Computed values

Formula	Space group	System	Theory	Remark	Result	experimental value
Kr	#194	at 8 GPa	RS-DDH+SOC	-	theoretical direct gap E$_g$,dir 10.82 eV	Kr (solid, Fm-3m) at ambient pressure: band gap 11.7 eV (from Wannier series limit, n=2 and 3 lines, optical exciton series)
C4H9NO2Se	P-1	-	B3LYP+SOC	-	theoretical direct gap E$_g$,dir 5.566 eV	-
LiCd2ScTe4	I-42m	-	HSE	-	theoretical direct gap E$_g$,dir 2.646 eV	-
Zr2SnSSe5	Cm	-0.8% biaxial strain in the (001) plane	r2SCAN+D3(BJ)	-	theoretical direct gap E$_g$,dir 0.622 eV	-
CdZn$_5$Se$_4$Te$_2$	#157	+1.6% biaxial strain in the (0001) plane, other dimensions held	PBEsol0	-	theoretical direct gap E$_g$,dir 2.239 eV	-
NbI$_5$	#2	at 6 GPa	HSE06+D3(BJ)	-	theoretical direct gap E$_g$,dir 0.884 eV; m$_h$* (harmonic average over directions) 0.347 m_e	-
Sr$_3$Al$_3$Si$_2$SbO$_{14}$	#150	-1.5% biaxial strain in the (0001) plane	RS-DDH	-	theoretical direct gap E$_g$,dir 7.580 eV	-
RuO$_4$	#15	at 1.5 GPa	rev-vdW-DF2	-	theoretical direct gap E$_g$,dir 2.311 eV	-
Cs$_2$SnH$_5$F	#107	on the lattice of Rb2SnH5F	SCAN	-	theoretical direct gap E$_g$,dir 2.938 eV	-
Al4Te3S3	Cm	-	SCAN	-	theoretical direct gap E$_g$,dir 2.910 eV	-
Y$_3$GaO$_6$	#36	+1% biaxial strain in the (001) plane	mBJ	-	theoretical direct gap E$_g$,dir 5.937 eV	unstrained Y3GaO6 (Cmc21): band gap 5.49 eV (powder, UV-visible absorption)
Ag2ZnSiSeTe3	Cm	-	DFT-LDA	doubtful: the gap is so narrow that the bands may be crossed or inverted	theoretical direct gap E$_g$,dir 0.151 eV	-
C$_6$H$_8$As$_2$	#14	at 4 GPa	HSE06+D3(BJ)	-	theoretical direct gap E$_g$,dir 1.541 eV; m$_h$* (harmonic average over directions) 0.387 m_e	-
ordered Mg$_{0.5}$Cd$_{0.5}$Se	#156	-	r²SCAN	-	theoretical direct gap E$_g$,dir 1.899 eV	-
ordered Rb$_{0.5}$Na$_{0.5}$Mg$_{0.5}$Cd$_{0.5}$Bi	#25	-	HSEsol	doubtful: the gap is so narrow that the bands may be crossed or inverted	theoretical direct gap E$_g$,dir 0.160 eV	-
C$_{26}$H$_8$I$_2$F$_{14}$N$_2$O$_4$	#2	-	evGW0@r2SCAN	-	theoretical direct gap E$_g$,dir 3.777 eV	-
Pb2Zn2SSe3	R3m	-	HISS+SOC	-	theoretical direct gap E$_g$,dir 1.592 eV	-
NaAlSe2	I-42d	+1.6% uniaxial strain along [110], other dimensions held	r²SCAN	-	theoretical direct gap E$_g$,dir 3.280 eV	-
PtN$_2$O$_2$	#166	-	HSE06+D3(BJ)	-	theoretical direct gap E$_g$,dir 3.941 eV; median of the optical transition energies 7.206 eV	-
Na$_4$CdAs$_2$	#166	+2.4% biaxial strain in the (0001) plane, other dimensions held	DD-RSH-CAM	-	theoretical direct gap E$_g$,dir 1.489 eV	-
C4H12F4O2Te2Sn2	P-1	-	vdW-DF3-opt1	-	theoretical direct gap E$_g$,dir 3.123 eV	-
Lu$_2$SeO$_5$	#39	on the lattice of Bi2SeO5	GGA-PBEsol	-	theoretical direct gap E$_g$,dir 3.925 eV	-
ordered Li$_2$Si$_{0.5}$Ge$_{0.5}$S$_3$	#1	-	DD-PBE0	-	theoretical direct gap E$_g$,dir 4.390 eV	-
InS	#139	-	HSE	-	theoretical direct gap E$_g$,dir 1.791 eV	InS (β, orthorhombic): smallest direct gap 2.58 eV